Computed values

crystal, symmetry, system, experiment, method, remark, result
NaAuSe, P4/nmm, -, -, DFT-PBE, without LO-TO splitting, highest optical phonon frequency at Γ 157 1/cm
ZrSiC2, R3m, +0.75% uniaxial strain along [0001], -, DFT-r2SCAN, -, V/N 13.4 Å³/atom
omeiite (OsAs2), Pnnm, -, "volume = 16.66 Å³/atom (298 K, diffraction)", DFT-r2SCAN, -, V/N 17.0 Å³/atom
InAlN2, Cm, -, "Al0.5In0.5N (alloy, wurtzite, P63mc): optical gap = 2.56 eV (film, sputtered on sapphire, degenerate n-type 10^20-10^21 cm-3, Burstein-Moss shifted)", HSE06@PBE, -, calculated E_g 2.23 eV
orthorhombic ordered Hf0.5Zr0.5O2, Cmmm, -, "Hf0.5Zr0.5O2 (alloy, Pca21): static permittivity = 36 (10 nm film, 1 kHz, zero bias, oxygen-rich (10 s ozone dose), ferroelectric, small-signal capacitance)", DFT-PBEsol, -, static relative permittivity 30.3
rhombohedral Mg2HfSiO6, R3, -, -, MACE-MPA-0 (machine-learned potential), -, lowest Γ-point phonon frequency excluding acoustic modes (imaginary reported as negative) 167.0 1/cm
orthorhombic NaCdHBr2, Pmmm, -, -, PBEsol+D3(BJ), -, hole effective mass (harmonic mean over directions) 0.744 m0
cubic strontium tin oxide, -, -, SrSnO3 (Pnma): band gap = 4.16 eV, GW (G0W0@PBE), -, calculated E_g 2.89 eV
Ta3NbC4, C2/m, -, -, PET-OMAD-S (machine-learned potential), -, V/N 11.0 Å³/atom
beta-Li2TiO3, C2/c, -1% biaxial strain in the (100) plane, -, DFT-PBE, -, elastic strain energy 1.404 meV per atom; mean in-plane stress σ_∥ (positive = tensile) -2.153 GPa
kesterite copper zinc tin sulphide, -, "+4.5% strain along the [100] axis, no transverse cell relaxation", -, revPBE+D3(BJ), -, "elastic strain energy 11.49 meV per atom; uniaxial stress (+ tensile, − compressive) 4.004 GPa"
rhombohedral NiBr2 (nickelous bromide), R-3m, -, volume = 24.21 Å³/atom (diffraction), rev-vdW-DF2, -, V/N 23.2 Å³/atom